With r²SCAN, we obtain for tetragonal Ag4 Sc5 Tl1 in P4/mmm a density of 6.956 g/cm^3, a ⟨dNN⟩ of 2.971 Å, an a of 3.443 Å, a unit-cell edge length c of 17.33 Å and a mean bond length between the Tl site and its 8 nearest neighbours of 3.105 Å.
Calculations on SrPt3B in P4mm with GGA-PBEsol (remark: without LO-TO splitting) yield a highest optical phonon frequency at Γ of 561 cm^-1.
Calculations on tetragonal Pd1 Sb3 Sc2 in P-4m2 (-0.75% biaxial strain in the (001) plane) with PBEsol+DMFT yield a calculated E_gap of 0.00 eV.
With HSE, we obtain for InS in I4/mmm (at 1.5 GPa) a calculated lowest direct band-gap energy E_dir of 1.873 eV. Experimentally, InS (Pnnm) at ambient pressure has a smallest direct gap of 2.45 eV (single crystal, 290 K, electroreflectance).
Calculations on monoclinic Al4 Se5 Te1 in C2 with DFT-LDA yield a volume of 20.9 Å3/atom.
With MACE-MPA-0 (machine-learned potential), we obtain for orthorhombic Al5 As1 Se4 in Immm (remark: without LO-TO splitting) a highest optical phonon frequency at Γ of 233 cm^-1.
Calculations on tetragonal La1 Pt1 Ru1 Si2 in P4/nmm with GGA-PBEsol yield an enthalpy of formation of -1.04 eV/atom.
Calculations on tetragonal Co2 Nb1 Si4 Ta1 in P-4m2 with r²SCAN yield a volume of 13.2 Å3/atom.
Calculations on TiCoCuNi in F-43m with PBEsol+DMFT yield a calculated E_gap of 0.00 eV.
With HLE16, we obtain for triclinic C5H8BrIN2OTe in P-1 a calculated lowest direct band-gap energy E_dir of 2.078 eV.
With PET-MAD-S 1.6 (machine-learned potential), we obtain for rhombohedral Br1 Cs1 F2 in R-3m a volume of 30.8 Å3/atom.
With BLYP+D3, we obtain for triclinic C6H12Se2 in P-1 a conduction-band effective mass of 2.83 m_e.